First-principles data

[SevenNet-0 (machine-learned potential)] CoFeF4 (Cmmm, no. 65), -2.4% uniaxial strain along [010], other dimensions held: lowest zone-center optical phonon frequency (negative if imaginary) = 36.03 1/cm
[CHGNet 0.3.0 (machine-learned potential)] TiSnPb2O6 (Pmm2, no. 25): volume per atom = 15 Å^3/atom
[SevenNet-l3i5 (machine-learned potential)] Li16Sb2N8O (R-3): lowest zone-center optical phonon frequency (negative if imaginary) = 120.9 1/cm
[PET-OMat-S (machine-learned potential)] InBN2 (P3m1, no. 156): ΔHf = 0.1 eV atom⁻¹
[DFT (PBEsol)] wurtzite InSb (P63mc) (remark: doubtful): Voigt–Reuss–Hill shear modulus = 18.24 GPa, isotropic Young's modulus in the Voigt–Reuss–Hill (VRH) scheme = 47.93 GPa, c11 = 68.05 GPa, c12 = 36.23 GPa, c13 = 22.88 GPa, c33 = 85.43 GPa; vs measured: InSb (F-43m): shear modulus 22.1 GPa (isotropic average of measured elastic constants); InSb (zincblende, F-43m): Young's modulus 61.9 GPa (isotropic polycrystal average)
[DFT (PBEsol)] ordered Hf0.4Ti0.6N (R-3m, no. 166), +2.4% uniaxial strain along [0001], other dimensions held: mean NN distance = 2.173 Å, minimum distance from Hf to its nearest neighbors = 2.219 Å, longest Hf–neighbour distance in the first coordination sphere = 2.238 Å
[DFT (PBEsol)] Fe2Mn (C2/m, no. 12), -2.4% uniaxial strain along [001]: net spin moment = 0.0 μB per atom
[DFT (PBEsol)] BiMg14LiO16 (P4/mmm, no. 123): volume per atom = 10 Å^3/atom